boron thiophosphate (space group I-4); PBE; computed max. energy gap near EF 2.227 eV; computed occupied-unoccupied gap 2.227 eV; vs experiment: BPS4 (alloy, Ibam): band gap = 3.3 eV (UV-vis-NIR spectroscopy)
ZrGe5N8 (space group R-3m); LDA; computed max. energy gap near EF 0.979 eV; computed occupied-unoccupied gap 0.979 eV
BST50 (space group Amm2); PBE0; computed max. energy gap near EF 4.207 eV; computed occupied-unoccupied gap 4.207 eV; vs experiment: Ba0.5Sr0.5TiO3 (alloy, Pm-3m): optical gap = 3.05 eV (film, spin-coated at 5500 rpm on Si(100), annealed 850 C, reflectance Tauc plot)
scandium aluminate (space group R3c), neutral vacant oxygen site (Va_O), 70-atom supercell; RPBE; computed max. energy gap near EF 2.649 eV; computed occupied-unoccupied gap 1.962 eV
barium zirconium titanium oxide Ba2ZrTiO6 (space group Fm-3m), neutral vacant barium site (Va_Ba), 40-atom supercell; PBE (remark: doubtful: the moment doesn't fit the electron count, so bands are partly filled on this k-mesh); computed max. energy gap near EF 2.432 eV; computed occupied-unoccupied gap 0.000 eV; vs experiment: undoped Ba2ZrTiO6 (alloy, Pm-3m): band gap = 3.3 eV (diffuse reflectance)
2H-WSe2 (space group P63/mmc), neutral Se vacancy, 24-atom cell; HSE06@PBE; computed max. energy gap near EF 1.110 eV; computed occupied-unoccupied gap 1.110 eV; vs experiment: undoped WSe2 (2H, P63/mmc): band gap = 1.2 eV (bulk, indirect)
magnesium cadmium zinc oxide MgCdZnO3 (space group Cm); r2SCAN; computed max. energy gap near EF 1.245 eV; computed occupied-unoccupied gap 1.245 eV
BaSrF4 (space group R-3m), neutral Sr-on-Ba antisite, 24-atom cell; HSE06@PBE; computed max. energy gap near EF 8.421 eV; computed occupied-unoccupied gap 8.421 eV
W2Mo2SSe7 (space group Cm), vanadium atom occupying a molybdenum lattice site (site 2 of 2), V doping level: 25%; r2SCAN+D3(BJ) (remark: doubtful: the moment doesn't fit the electron count, so bands are partly filled on this k-mesh); computed max. energy gap near EF 0.658 eV; computed occupied-unoccupied gap 0.000 eV
zinc-blende InSb (space group F-43m); PBE0 (remark: doubtful: the run may have ended in a false, metastable or unconverged electronic or spin state); computed max. energy gap near EF 0.766 eV; computed occupied-unoccupied gap 0.766 eV; vs experiment: band gap = 0.18 eV (zincblende, 298 K)
MgCd2SeTe2 (space group P3m1); HSE06@PBE; computed max. energy gap near EF 1.487 eV; computed occupied-unoccupied gap 1.487 eV
Zn4S3Se (space group Pmm2), arsenic atom occupying a selenium lattice site (As_Se), 1 out of 4; WC (remark: doubtful: the moment doesn't fit the electron count, so bands are partly filled on this k-mesh); computed max. energy gap near EF 1.493 eV; computed occupied-unoccupied gap 0.000 eV
PZT 50/50 (space group Pmm2), neutral interstitial oxygen (O_i), 30-atom supercell; LDA; computed max. energy gap near EF 1.525 eV; computed occupied-unoccupied gap 1.525 eV
ReSSe (space group P-1); rSCAN; computed max. energy gap near EF 1.209 eV; computed occupied-unoccupied gap 1.209 eV; vs experiment: ReSSe (alloy, P-1): optical gap = 1.39 eV (exciton peak in optical absorption)
tetragonal CsAuCl3 perovskite (space group I4/mmm), neutral O interstitial, 30-atom cell; PBEsol; computed max. energy gap near EF 1.038 eV; computed occupied-unoccupied gap 0.321 eV
titanium dioxide (space group Imma), (100) biaxial strain, ε∥ = +3%; HSE03; computed max. energy gap near EF 3.502 eV; computed occupied-unoccupied gap 3.502 eV; vs experiment: unstrained TiO2 (phase not stated): band gap = 3.0 eV (298 K)
diopside (CaMgSi2O6) (space group C2/c), Cu substituting for Mg, 1 in 4; mBJ; computed max. energy gap near EF 2.612 eV; computed occupied-unoccupied gap 2.586 eV
yttrium scandium gallium nitride YSc5GaN7 (space group Cm); PBEsol; computed max. energy gap near EF 0.207 eV; computed occupied-unoccupied gap 0.207 eV
magnesium metasilicate (space group R32), tin atom occupying a silicon lattice site (Sn_Si), 1 out of 8; HSE06@PBE; computed max. energy gap near EF 5.749 eV; computed occupied-unoccupied gap 5.749 eV; vs experiment: undoped MgSiO3 (enstatite, Pbca): band gap = 8.8 eV (300 K, normal-incidence specular reflectance)
scandium indium nitride ScIn3N4 (space group P4/mmm), neutral indium-on-scandium antisite (In_Sc), biaxially strained by -3% in the (001) plane, cell of 32 atoms; r2SCAN; computed max. energy gap near EF 0.813 eV; computed occupied-unoccupied gap 0.813 eV
2H-molybdenum disulphide (space group P6_3/mmc), neutral lithium at an interstitial site (Li_i), 24-atom supercell; r2SCAN; computed max. energy gap near EF 0.935 eV; computed occupied-unoccupied gap 0.000 eV
cadmium zinc selenide CdZnSe2 (space group R3m); HSE06@PBE; computed max. energy gap near EF 1.518 eV; computed occupied-unoccupied gap 1.518 eV; vs experiment: CdZnSe2 (alloy, F-43m): band gap = 2.1 eV (experimental value quoted from Adachi's 2009 compilation)
CuPt-type InGaAs2, neutral arsenic-on-gallium antisite (As_Ga), 28-atom supercell; PBEsol; computed max. energy gap near EF 0.417 eV; computed occupied-unoccupied gap 0.417 eV; vs experiment: Ga0.5In0.5As (alloy): band gap = 0.8 eV (polycrystal, 100 K, direct, n = 5e16 to 2.5e18 cm-3, photoconductivity)
zinc hafnium oxide Zn2HfO4 (space group Fd-3m), neutral vacant zinc site (Va_Zn), 28-atom supercell; PBE; computed max. energy gap near EF 2.692 eV; computed occupied-unoccupied gap 0.000 eV